Task: estimate the HSE06@PBE result for TeI<sub>2</sub> (P4<sub>2</sub>/mnm) (at 1 GPa).
Answer: calculated min. direct gap 1.254 eV

Task: estimate the GLLB-SC result for CsPbBrCl2 (P4/mmm).
Answer: calculated min. direct gap 3.095 eV
In experiments on CsPbBrCl2 (alloy, Pnma), the band gap is 2.88 eV.